First-principles data

lanthanum orthoferrite (LaFeO₃) was studied in r2SCAN+U, where its D_calc equals 6.60 g/cm3 and its energy relative to competing phases equals -80 meV per atom. Measurements on it find a density of 6.63 g/cm³ (orthorhombic). Within r2SCAN+rVV10, Cs2In7Sb [P-4m2] is found to have a mean atomic volume of 32.3 Å3/atom. Within HSE06, Zn15PdO12S4 [P1] is found to have a theoretical band-gap energy of 1.72 eV. Within r²SCAN, the (110) surface of Bi16O25 [I-42m] (remark: perhaps lowered by a distortion) is found to have a surface formation energy of 0.42 J m⁻². NaSbP₂S₆ [P2₁] was studied in r2SCAN+rVV10, where its net magnetization equals 0.00 Bohr magnetons per atom. NiGaAl [F4̄3m] was studied in PBEsol, where its bulk modulus B equals 123 GPa. the La₆PtAg₅ (010) surface [Cmmm] was studied in r²SCAN, where its electron work function equals 2.86 eV. Within r²SCAN, the Co₃Sn₂ (011̄2) surface [R3̄m] is found to have an electron work function of 4.46 eV. Within HSE06, LaLuTa₂(PO₄)₄(SO₄)₂ [P1] is found to have a theoretical band-gap energy of 4.80 eV. tin(IV) oxide [P3₂21] was studied in HSEsol, where its net magnetization equals 0.00 Bohr magnetons per atom. the Ag₄SnSe₅ (100) surface [P1̄] was studied in r2SCAN+rVV10 (remark: perhaps lowered by a distortion), where its surface formation energy equals 0.41 J m⁻². Within a search for surface states (r2SCAN), Pb₂MgUO₆ [P2₁/c] (remark: may differ on a face or cut of like energy) is found to have a theoretical extension of empty surface states into the gap from the conduction band edge of 0.00 eV, a theoretical extent of occupied surface states into the band gap of 0.00 eV and a theoretical part of the energy gap Eg taken up by surface states of 0.00 eV. Within r²SCAN, Ti₂CdC MAX phase is found to have a modulus of rigidity (G) of 70 GPa and an E of 178 GPa. Within r²SCAN, IrCu47Sn16 [Cm] is found to have a net magnetization of 0.00 Bohr magnetons per atom. Within r²SCAN, the (221) surface of NiCu3 [Pm-3m] (no spin) is found to have a surface formation energy of 1.96 J m⁻². Within r²SCAN, SrNiSi₃ [I4mm] is found to have an elongation of the Wulff polyhedron of 1.17, a Wulff shape flatness of 1, an area fraction of the dominant facet family in the Wulff shape of 38 %, a surface energy weighted by Wulff facet area fractions of 1.01 J m⁻², a 5 nm particle formation energy of -0.312 eV/atom and an ECS sphericity of 0.95. Within r2SCAN+rVV10, Ba₃ScSb₃ [R3c] is found to have a modulus of rigidity (G) of 20 GPa and an E of 51 GPa. Within r²SCAN, gadolinium ditelluride [P4/nmm] is found to have a D_calc of 7.66 g/cm3, an energy relative to competing phases of 29 meV per atom, a cohesive energy per atom of 4.22 eV/atom and a DOS at EF of 0.15 per eV per atom. aluminum orthoarsenate [I4̄] was studied in r2SCAN+rVV10, where its energy separation to the next conduction band at the CBM equals 3.86 eV, its minimum energy spacing between the highest and second-highest valence bands near the band edge equals 0.00 eV, its lowest hole effective mass in any crystal direction equals 11.95 m_e, its hole effective mass in the heaviest direction equals 21.19 m_e, its depth of the highest opposite-spin valence state below the valence band maximum equals 0.00 eV and its energy separation to the next band at the valence band maximum equals 0.00 eV. Within r²SCAN, Pr₂NiGa₁₂ [P4/nbm] is found to have a bulk modulus B of 79 GPa. Within r2SCAN+rVV10, hexagonal lithium zinc antimonide [P6₃mc] is found to have a formation enthalpy of -0.44 eV/atom. Within r²SCAN, NaMgBO₃ [C2/c] is found to have a mean atomic volume of 9.8 Å3/atom. As measured, NaMgBO3 (C2/c) has a volume of 10.02 Å³/atom (295 K, diffraction). RbCu₂Sb₂ [C2/m] was studied in r²SCAN, where its D_calc equals 5.75 g/cm3, its energy relative to competing phases equals 31 meV per atom, its cohesive energy per atom equals 2.95 eV/atom and its DOS at EF equals 0.27 per eV per atom. ordered ZnSnAs₁.₅P₀.₅ [C2] was studied in the study of doping limits (r2SCAN+rVV10, against HSE06's band edges), where its n-type doping limit below the conduction band minimum equals -0.10 eV and its p-type Fermi level limit above Ev equals -0.15 eV.